compound & symmetry & system & observed & functional & remark & result \\
\hline
GeSnO3 & Amm2 & - & - & MACE-MPA-0 (machine-learned potential) & - & volume 13.9 A^3/atom \\
MnNiAs2 & P-3m1 & - & - & MACE-MPA-0 (machine-learned potential) & not the ground state; doubtful: it relaxed to a cell whose proportions differ from the given one's by over 8% & shear modulus (VRH average) 60.66 GPa; E_Hill 150.9 GPa; elastic stiffness constant C11 183.8 GPa; elastic stiffness constant C12 77.50 GPa; elastic stiffness constant C13 59.35 GPa; elastic stiffness constant C33 138.7 GPa \\
Al4W & Cm & (010)-plane biaxial strain: +1%, cell clamped out of plane & - & DFT (PBE) & doubtful & electronic density of states near the Fermi level (within about 0.4 eV) 0.285 states/eV per atom \\
Tl2MgN2 & R-3m & - & - & DFT (PBEsol) & doubtful & electronic density of states near the Fermi level (within about 0.2 eV) 0.033 states/eV per atom \\
BiSbTe3 & - & sheet, -1.5% uniaxial strain in its plane, at right angles to a shortest lattice vector & - & DFT (LDA) & - & conduction band minimum below the vacuum level 3.78 eV \\
Au3Co3Mn2 & P-4m2 & - & - & LDA (VWN) & - & electronic density of states near the Fermi level (within about 0.2 eV) 0.877 states/eV per atom; electron spin polarization in an energy window around EF -43.38 %; highest spin magnetic moment among all atomic sites 3.576 Bohr magnetons \\
BiSeS & C2/m & - & - & optB88-vdW & - & volume 26.3 A^3/atom \\
wurtzite SiC & - & +1.5% biaxial strain parallel to (0001) & - & PBE+D3(BJ) & - & E_strain 8.586 meV per atom; mean in-plane stress σ∥ (positive = tensile) 8.671 GPa \\
MoWTe4 & Pmma & - & - & r2SCAN+rVV10 & - & computed smallest direct gap 0.921 eV \\
AlTi & P4/nmm & uniaxial [110] strain of +3% & - & DFT (PBEsol) & - & average transverse strain -1.156 % \\
Pd2Pt2GeSi3 & Pm & -1.5% biaxial strain parallel to (001) & - & SCAN & - & electronic density of states near the Fermi level (within about 0.2 eV) 0.249 states/eV per atom \\
Cr2Se3 & R-3 & +0.75% uniaxial strain along [0001] & unstrained Cr2Se3 (R-3): volume = 19.49 Å³/atom (diffraction) & SevenNet-0 (machine-learned potential) & - & volume 20.6 A^3/atom \\
cubic perovskite FeBaO3 & - & collinear AFM, moments changing sign from one (111) plane to the next & FeBaO3 (cubic perovskite, Pm-3m): saturation moment per atom = 0.7 μB (powder, in a saturating field, magnetisation) & BLYP & - & net magnetic moment μ 0.00 μB per atom \\
TiHfN2 & P-6m2 & uniaxial [1-100] strain of -1% & - & DFT (PBEsol) & - & volume 10.3 A^3/atom \\
Ba2OS & R-3m & - & - & WC & - & computed energy band gap 1.91 eV \\
orthorhombic SiSe2 & - & - & volume = 28.25 Å³/atom (diffraction) & optB88-vdW & - & volume 28.6 A^3/atom \\
SnGeSe2 & Cmc2_1 & +0.8% biaxial strain parallel to (100) & - & HSE06@PBE & - & computed smallest direct gap 0.423 eV \\
Ge2SSe & Pmn2_1 & at p = 1.5 GPa & - & optB88-vdW & - & volume 22.6 A^3/atom \\
Sn4NbSc & I422 & +1.5% biaxial strain parallel to (110) & - & DFT (PBEsol) & - & length of lattice vector a 7.031 Å; unit-cell parameter c 5.675 Å; crystallographic density Dx 7.255 g/cc; mean nearest-neighbour distance 2.933 Å; min. Sn–1NN distance 2.963 Å; longest Sn–neighbour distance in the first coordination sphere 3.756 Å \\
β-Fe2PO5 & - & - & - & DFT (PBEsol) & - & formation energy from the elements -1.73 eV atom⁻¹ \\
Sn3S4Se2 & - & two-dimensional structure & - & GLLB-SC & - & hole effective mass (harmonic mean over directions) 0.440 mₑ \\
CuYTe2 & P-4m2 & - & - & PBE+D3(BJ) & - & volume 25.4 A^3/atom \\
Na3Fe3PdO8 & R-3m & - & - & DFT (PBE) & not the ground state; doubtful: the cells may be in different spin or electronic states, so their differences needn't come from the stated change & net magnetic moment μ 0.99 μB per atom \\
PdSe2 & P63/mmc & at 3 GPa & - & rSCAN & doubtful: it includes the strain energy of another functional's geometry & enthalpy relative to the 1T phase 298.6 meV per atom \\
Al4B4N4As3P & P-6m2 & - & - & PBE+D3(BJ) & - & volume 14.7 A^3/atom \\
Mg5CdO6 & - & two-dimensional structure & - & DFT (PBEsol) & doubtful & VBM depth below vacuum 4.99 eV \\
PtSi2C2Sn & P3m1 & - & - & PET-MAD-S 1.6 (machine-learned potential) & - & formation energy from the elements -0.08 eV atom⁻¹ \\
CaCo2O4 & Pnma & - & - & DFT (PBEsol) & - & electron effective mass 1.48 mₑ \\
TaNbCo4 & P-6m2 & spins ferromagnetic & - & DFT (r2SCAN) & - & electronic density of states near the Fermi level (within about 0.4 eV) 1.302 states/eV per atom; electron spin polarization in an energy window around EF -12.49 %; highest spin magnetic moment among all atomic sites 1.463 Bohr magnetons \\
PtTe2 & P-3m1 & - & volume = 24.43 Å³/atom (diffraction) & r2SCAN+rVV10 & - & volume 25.1 A^3/atom \\
AuLa & Cmcm & - & a = 3.95, b = 11.2, c = 4.78 Å (on the paper's own axes) & DFT (r2SCAN) & - & length of lattice vector a 3.985 Å; lattice constant b 11.53 Å; unit-cell parameter c 4.818 Å; crystallographic density Dx 10.08 g/cc; mean nearest-neighbour distance 3.158 Å \\
SnTiSr2O6 & P4/mmm & - & - & DFT (PBE) & - & electron effective mass 0.68 mₑ \\